DFT results

PET-OMat-S (machine-learned potential) run on ZrMoN2 (space group P-3m1) finished: shear modulus (Hill average) = 147.7 GPa, Young's modulus (Hill average) = 372.2 GPa, elastic constant C11 = 392.2 GPa, elastic constant C12 = 117.8 GPa, elastic constant C13 = 214.2 GPa, elastic constant C33 = 514.9 GPa
LDA run on LuNi2B2Ge (space group I4/mmm) finished: density of states within about 0.2 eV of the Fermi level = 0.352 states/eV per atom
PET-OMat-S (machine-learned potential) run on HgZn2SeTe2 (space group P3m1), -3.6% biaxial strain in the (0001) plane finished: volume = 28.5 Å³ per atom
GW (G0W0 from PBE) run on tetragonal PbTiO3 (remark: doubtful: the step to a band edge, which was taken from another method's bands, may not hold here) finished: calculated band gap = 3.79 eV
rigid-ion Morse (force field) run on ordered Mg0.5Zn0.5O (space group P3m1), +3.6% biaxial strain in the (0001) plane, other dimensions held finished: energy relative to the unstrained cell = 27.42 meV/atom, mean in-plane stress, positive in tension = 9.443 GPa
PET-OMAD-S (machine-learned potential) run on GeO2 (space group R32) (remark: without LO-TO splitting) finished: highest zone-center phonon frequency = 951 cm⁻¹ [measured: GeO2 (rutile, P42/mnm): highest zone-centre phonon = 870 cm⁻¹ (single crystal, nonpolarized backscattering Raman)]
PBE run on zirconium molybdenum sulfide ZrMoS4 (space group P-6m2) (remark: doubtful) finished: density of states within about 0.2 eV of the Fermi level = 0.180 states/eV per atom
r²SCAN run on hafnium tungsten carbide Hf3W3C5 (space group Cm), +1% biaxial strain in the (001) plane finished: longest distance from W to its first shell of neighbours = 2.253 Å, strain normal to the (001) plane = -0.629 %
PBE+D3(BJ) run on ordered W0.5Mo0.5S2 (space group P-6m2), at 2 GPa finished: volume = 16.8 Å³ per atom
PBEsol run on PtNi3SiGe3 (space group Pm), -1.2% biaxial strain in the (001) plane finished: lattice constant a = 5.277 Å, lattice constant b = 3.447 Å, lattice constant c = 5.929 Å, density = 9.502 g/cm³, mean distance to the nearest neighbour = 2.340 Å, shortest distance from Pt to its first shell of neighbours = 2.343 Å
LDA run on Ni3Cu3Sn2 (space group R3m), at 3 GPa finished: density of states within about 0.2 eV of the Fermi level = 0.441 states/eV per atom
PBE0 run on ordered MoSeTe0.25S0.75 (space group Cm) finished: calculated smallest direct gap = 2.261 eV
PBEsol run on ordered In0.4Ga0.4Al0.2P (space group C222) (remark: doubtful: it relaxed to a cell whose proportions differ from the given one's by over 8%) finished: mean electron effective mass = 0.13 electron masses
PBE run on bismuth titanium oxide Bi4Ti3O12 (space group C2/m), at 4 GPa finished: longest distance from O to its first shell of neighbours = 2.832 Å, change in volume = -4.832 %
PBE+D3(BJ) run on 3R-GaSe finished: volume = 24.4 Å³ per atom [measured: GaSe (P63/mmc): volume = 24.24 Å³/atom (diffraction)]
r2SCAN+D3(BJ) run on MoSnSi (space group P3212), -1% biaxial strain in the (0001) plane finished: energy relative to the unstrained cell = 3.406 meV/atom, mean in-plane stress, positive in tension = -3.457 GPa
RPBE run on Ga2AlPAs2 (space group Imm2) finished: volume = 23.5 Å³ per atom
optB86b-vdW run on Cd2HgS2Se (space group P3m1), +1.6% biaxial strain in the (0001) plane finished: energy relative to the unstrained cell = 3.463 meV/atom, mean in-plane stress, positive in tension = 1.320 GPa
LDA run on WMoS2Se2 (space group P-6m2) finished: volume = 18.1 Å³ per atom
HSE06@PBE run on Li2TaNbO6 (space group R3) finished: calculated smallest direct gap = 5.507 eV
PBEsol run on yttrium indium gallium oxide YInGa2O6 (space group R3), +1% biaxial strain in the (10-10) plane finished: calculated band gap = 2.02 eV
r²SCAN run on Mg2Cd4S3Se3 (space group P3m1), at 6 GPa finished: change in volume = -8.504 %
r²SCAN run on HfTaMoC3 (space group P-3m1), P-3m1 order with 0% unlike pairs finished: volume = 11.3 Å³ per atom
EAM (force field) run on L1₀-ordered AuAg, +0.5% biaxial strain in the (100) plane finished: lowest optical phonon at the zone centre (negative if imaginary) = 95.88 cm⁻¹